DFT results

compound & symmetry & system & lab value & method & calculated E_gap [eV] \\
\hline
Sc2Hf5ZrN8 & I4/mmm & - & - & r²SCAN & 0.0 \\
ScCuGe & P-62m & (10-10) surface, 5.6 Å film & - & r²SCAN & 0.0 \\
ScIrBi & No. 216 & (110) facet, film 4.5 angstroms in thickness & - & LDA & 0.0 \\
Sr2SeI2 & No. 12 & - & - & PBEsol+D3(BJ) & 2.9 \\
Nb2TaMo2W4 & No. 12 & - & - & HISS & 0.0 \\
ZnV2O6 & Amm2 & (110) surface, 3.7 Å film & bulk ZnV2O6 (C2/m): band gap = 2.09 eV (powder, diffuse reflectance) & vdW-DF-cx & 2.5 \\
MgInAl & P4/nmm & (100) surface, 9.3 Å film & - & HSE & 0.0 \\
Sb2Si3S9 & P63/m & - & - & HSE & 2.9 \\
MgCoAs & No. 62 & (010) facet, film 5.9 angstroms in thickness & - & HSE & 0.0 \\
Ca4PtAu & P4/mmm & (101) surface, 16.2 Å film & - & HSE & 0.0 \\
Ag3Al & No. 15 & (001) facet, film 7.0 angstroms in thickness & - & HSEsol & 0.0 \\
Cs2CaZn2Se4 & No. 12 & - & - & r²SCAN & 2.5 \\
RuCu2Al6 & P-3m1 & (10-11) surface, 9.9 Å film & - & HSE & 0.0 \\
AgBr3 & No. 166 & - & - & HSEsol & 1.1 \\
MgCu2Zn4 & No. 166 & (0001) facet, film 18.5 angstroms in thickness & - & r2SCAN+D3(BJ)-ATM & 0.0 \\
IrSiTe & No. 14 & (100) facet, film 11.5 angstroms in thickness & - & HSE & 0.8 \\